Simulation summary

r2SCAN+rVV10 gives InSc8S4 [I4/m] an electronic DOS in a window of about ±0.4 eV centered on the Fermi energy of 0.605 states/eV per atom.
r2SCAN+rVV10 predicts that the (110) surface of Al4AgNi3 [P4/mmm] (10.2 Å thin film) has a surface formation energy of 1.8 J/m^2.
r2SCAN+D3(BJ)-ATM gives a substitutional tin impurity at the vanadium site in Mo6VTi [P4/mmm] (site fraction 1/4) an energy of substitution of 1.3 eV.
rVV10 predicts that a neutral vacant tellurium site (site 2 of 3) in ordered WVS2.5Te1.5 [P3m1] (calculated in a cell of 36 atoms) has an average displacement of first-nearest-neighbor atoms away from the defect site of -0.198 Å and a maximum host-atom displacement Δr_max of 0.231 Å.
PBEsol predicts that BiAgPb [Cmc2_1] has a calculated bandgap of 0.0 eV.
MACE-MPA-0 (machine-learned potential) predicts that Ti2NbRu3 [P4/mmm] has an elastic stiffness c44 of 55.98 GPa and a Poisson's ratio from the Hill-averaged bulk and shear moduli of 0.349.
HSE06 predicts that europium dihydride [Pnma] has a calculated bandgap of 1.5 eV. As measured, EuH2 (Pnma) has a band gap of 1.85 eV (optical absorption).
PBEsol gives a substitutional sulfur impurity at the oxygen site (site 3 of 3) in huntite-type Fe3LaB4O12 (S doping level: 4.17%) (remark: not the ground state) a M_tot per cell of 30 μB and a largest atomic spin magnetic moment of 3.931 μB.
PBEsol predicts that FeSeO [P2_1/c] has a shortest interatomic distance of 1.970 Å.
r2SCAN+rVV10 gives Al2CuRh3 [P4/mmm] an electronic DOS in a window of about ±0.4 eV centered on the Fermi energy of 0.539 states/eV per atom.
PBEsol gives Ge3Se5O [P1] an electron effective mass of 0.63 m_0.
r²SCAN predicts that the (001) surface of Sn2Au3Pd2 [C2/m] (7.7 Å thin film) has a surface formation energy of 0.9 J/m^2.
HSE06 predicts that the (110) surface of CuScSe2 [C2/m] (11.1 Å thin film) has a calculated bandgap of 2.0 eV.
PBEsol gives RaBa3F8 [Pm-3m] a polycrystalline P-wave velocity of 4.109 km s⁻¹, a polycrystalline transverse sound velocity of 2.124 km s⁻¹ and an elastic Debye temperature θ_D of 262.0 K.
BEEF-vdW predicts that Sc15MoN16 [Im-3m] has an electronic DOS in a window of about ±0.4 eV centered on the Fermi energy of 0.203 states/eV per atom.
r2SCAN+rVV10 gives the (100) surface of V8N [P4_2/mnm] (17.2 Å thin film) an electronic DOS in a window of about ±0.2 eV centered on the Fermi energy of 0.994 states/eV per atom.
PBEsol gives the (010) surface of Au7Pd4 [P-1] (9.7 Å thin film) a surface formation energy of 1.5 J/m^2.
r2SCAN+rVV10 predicts that CoIr2Ta [Ama2] has an electronic DOS in a window of about ±0.4 eV centered on the Fermi energy of 0.564 states/eV per atom.
LDA gives a substitutional cobalt impurity at the platinum site (14-fold site) in Pt3Sc2Ca [P4/mmm] (site fraction 1/12) an electronic DOS in a window of about ±0.4 eV centered on the Fermi energy of 0.532 states/eV per atom.
PBEsol predicts that a slab model of the (010) surface of NbAgRb2S4 (thickness of about 14 Å, with substitution of the outermost S by Se) has an electron affinity (EA) of 3.3 eV.
r²SCAN gives a substitutional titanium impurity at the vanadium site (next to 8 Pd and 4 V) in Pd5V3 [Cmmm] (site fraction 1/12) an electronic DOS in a window of about ±0.4 eV centered on the Fermi energy of 1.078 states/eV per atom.
PBEsol predicts that a neutral vacant cesium site (next to 1 P) in ordered CsSrP0.5As0.5 [P4mm] (calculated in a cell of 24 atoms) (remark: doubtful: the moment doesn't fit the electron count, so bands are partly filled on this k-mesh) has a M_tot per cell of 0.731 μB and a largest atomic spin magnetic moment of 0.082 μB.
r²SCAN predicts that neutral interstitial germanium in Ca5Ge3 [I4/mcm] (calculated in a cell of 32 atoms) has a maximum host-atom displacement Δr_max of 0.817 Å.
rev-vdW-DF2 gives Sn4Pd2Ir [R-3m] an electronic DOS in a window of about ±0.2 eV centered on the Fermi energy of 0.343 states/eV per atom.